Crystal; Space group; System; Functional; Result; lab value
fluorite-type platinum dialuminide; Fm-3m; -; EAM (force field); volume per atom 17 Å³ per atom; volume = 17.20 Å³/atom (diffraction)
Al4Co3Pt; P4/mmm; -; LDA (VWN); calculated E_gap 0.0 eV; -
C7H8S; P21; +1.2% biaxial strain parallel to (010); LDA; effective mass of electrons 1.59 m₀; -
Co3Ir; Imm2; -0.8% biaxial strain parallel to (001); PBEsol; "cell length a 2.552 Å; cell length b 8.074 Å; unit cell dimension c 4.412 Å; crystal density 13.48 g cm⁻³; mean nearest-neighbor separation 2.484 Å; shortest Co–neighbor distance in the first coordination shell 2.480 Å"; -
AlFeSrSe4; P4/nbm; P = 1 GPa; PET-OMat-S (machine-learned potential); volume per atom 27 Å³ per atom; -
RuHfGe; Pnma; -; PBEsol; "electronic DOS in a window of about ±0.4 eV centered on the Fermi energy 0.451 states/eV per atom; energy relative to the P-62m phase 48.72 meV per atom"; -
RhZnSi2; Pmmn; -; PET-OMat-S (machine-learned potential); formation enthalpy -0.3 eV/atom; -
Ir2Si; I4/mmm; on the lattice of Pt2Si; r2SCAN; "electronic DOS in a window of about ±0.2 eV centered on the Fermi energy 0.802 states/eV per atom; Fermi velocity averaged over the Fermi surface 6.623 10⁵ m/s; shear modulus (VRH average) 57.17 GPa; Young's modulus (Voigt–Reuss–Hill average) 157.9 GPa; C11 310.8 GPa; C12 277.4 GPa"; -
Ga6P2NSb3; P3m1; -; r2SCAN; formation enthalpy -0.1 eV/atom; -
TiNb4; C2/m; -; PET-OMAD-S (machine-learned potential); "shear modulus (VRH average) 19.05 GPa; Young's modulus (Voigt–Reuss–Hill average) 54.61 GPa; Hill-averaged Poisson ratio 0.433; vL (polycrystal) 4.478 km/s; transverse wave speed cT in a polycrystalline solid 1.537 km/s; Debye temperature from elastic wave velocities 201.3 K"; -
Al8Fe4U; I4/mmm; -; PBEsol; "electronic DOS in a window of about ±0.4 eV centered on the Fermi energy 0.967 states/eV per atom; spin polarization near EF 20.82 %; largest atomic spin magnetic moment 1.288 μ_B"; ordered moment = 1.08 μB (single crystal, for Fe, 4.2 K, single-crystal neutron diffraction)
LiNbFeSn; F-43m; +0.5% biaxial strain in the (001) plane; HSE06; "crystal density 8.083 g cm⁻³; mean nearest-neighbor separation 2.636 Å; shortest Nb–neighbor distance in the first coordination shell 2.636 Å; longest Nb bond length in the first coordination shell 2.636 Å; lattice strain Δd/d0 of the (001) planes -0.374 %"; -